crystal & space group & case & functional & remark & result & expt. \\
\hline
ordered MoGe0.5Si1.5 & Cm, monoclinic & - & HSE06 & - & computed E_gap 0.00 eV & - \\
InGa5P4As2 & P1 & - & PET-OMat-S (machine-learned potential) & - & wavenumber of the lowest-lying optical phonon at the Brillouin zone centre (negative if imaginary) 60.39 cm-1 & - \\
Al3BiInP3 & P3m1, trigonal & - & r2SCAN+D3(BJ) & doubtful: the gap is so narrow that the bands may be crossed or inverted & computed direct gap Eg,dir 0.117 eV & - \\
sodium triniobate & C2/c, monoclinic & - & r2SCAN & - & formation energy from the elements -2.85 eV/atom & - \\
I6LiTl2Y & Fm-3m, cubic & - & WC & doubtful & effective mass of electrons 0.38 m0 & - \\
ordered In0.6Ga0.4N & R3m, rhombohedral & - & PBEsol & - & elastic constant C44 54.26 GPa; VRH Poisson's ratio 0.312; calculated Vickers hardness (empirical relation) 9.716 GPa; longitudinal wave velocity of the polycrystalline aggregate 5.946 km/s; transverse elastic wave velocity in the polycrystal 3.110 km/s; elastic Debye temperature θD 431.5 K & - \\
boron iodide & P63/m, hexagonal & - & HSE06+D3 & - & mean atomic volume 43.8 Å^3/atom & volume = 38.96 Å³/atom (diffraction) \\
BaSr4Ca & P4/mmm & - & HSE06 & - & formation energy from the elements 0.02 eV/atom & - \\
hexagonal zinc telluride & P63mc, hexagonal & - & r2SCAN+D3(BJ) & - & mean atomic volume 28.1 Å^3/atom & volume = 27.59 Å³/atom (diffraction) \\
Al3AsNP & P3m1, trigonal & at a pressure of 16 GPa & TPSS & - & mean atomic volume 15.5 Å^3/atom & - \\
CHf5N4 & I4/m, tetragonal & at a pressure of 6 GPa & PET-MAD-S 1.6 (machine-learned potential) & without LO-TO splitting & highest-frequency Γ mode without LO–TO splitting 616 cm-1 & - \\
Al2GaIn3Sb6 & Pmm2, orthorhombic & - & SOGGA11-X & - & computed E_gap 2.35 eV & - \\
CdCl2-type magnesium dichloride & - & - & AFQMC & - & cohesive energy 3.641 eV/atom & cohesive energy = 3.54 eV per atom (heats of formation) \\
O6Sc2SnZn & R3, rhombohedral & - & rigid-ion Morse (force field) & - & arithmetic mean of the Voigt and Reuss shear moduli 85.52 GPa; aggregate Young's modulus Y (VRH) 220.5 GPa; elastic constant C11 305.1 GPa; elastic constant C12 126.4 GPa; elastic constant C13 110.2 GPa; elastic constant C33 269.2 GPa & - \\
cadmium orthosilicate & P-3m1, trigonal & - & DD-r2SCANH & - & computed direct gap Eg,dir 4.355 eV & - \\
Ca4Zn & I4/mmm, tetragonal & - & PET-OMAD-S (machine-learned potential) & - & bulk modulus K 22 GPa & - \\
TiWRuAl3 & Amm2 & - & SevenNet-0 (machine-learned potential) & - & mean atomic volume 15.1 Å^3/atom & - \\
Mg2Rh6C & Fm-3m & - & HSE12 & - & computed E_gap 0.00 eV & - \\
Cu3Pt4 & R3, rhombohedral & - & PBEsol & - & mean atomic volume 13.6 Å^3/atom & - \\
CuNi4Ti & F-43m, cubic & constrained to the ScNi4Cu lattice & r2SCAN & doubtful & density of states within about 0.2 eV of the Fermi energy 0.622 states/eV per atom & - \\
Cu2K2S4Th & C2/m, monoclinic & - & N12 & - & wavenumber of the lowest-lying optical phonon at the Brillouin zone centre (negative if imaginary) 65.49 cm-1 & - \\
AuPt5 & P4/mmm, tetragonal & at a pressure of 5 GPa & WC & - & density of states within about 0.2 eV of the Fermi energy 1.481 states/eV per atom & - \\
1T-palladium diselenide & P-3m1, trigonal & - & r2SCAN+rVV10 & - & density of states within about 0.2 eV of the Fermi energy 0.383 states/eV per atom; average electron speed at the Fermi level 5.489 10⁵ m/s & - \\
HgZn4SSe4 & I-4m2 & - & PBEsol & - & wavenumber of the lowest-lying optical phonon at the Brillouin zone centre (negative if imaginary) 24.61 cm-1 & - \\
AlGa2N3 & Imm2, orthorhombic & (001) biaxial strain, ε∥ = +2%, ε⊥ = 0 & PBEsol & - & computed E_gap 2.18 eV & AlGa2N3 (alloy, P63mc): band gap = 4.09 eV (film, photoluminescence peak) \\
SrZnOTe & P63mc & -0.75% biaxial strain in the (10-10) plane & MACE-MPA-0 (machine-learned potential) & - & mean atomic volume 23.8 Å^3/atom & - \\
InSb2ScTe6 & Imm2, orthorhombic & - & SG4 & - & mean atomic volume 29.8 Å^3/atom & - \\
In2AlP2Sb & P3m1 & - & PBEsol & without LO-TO splitting & highest-frequency Γ mode without LO–TO splitting 340 cm-1 & - \\
ordered CdS0.5Se0.5 & I41/amd, tetragonal & +0.75% equibiaxial strain in (001) & HISS & - & mean atomic volume 21.6 Å^3/atom & - \\
Ge3PbSe2Te2 & Cm, monoclinic & - & r2SCAN & doubtful & effective mass of electrons 0.23 m0 & - \\
Ag5Au3V2 & Amm2, orthorhombic & - & r2SCAN & - & formation energy from the elements 0.06 eV/atom & - \\
PbSn2Te4Zn & P2/m, monoclinic & - & PBEsol & - & mean atomic volume 29.5 Å^3/atom & - \\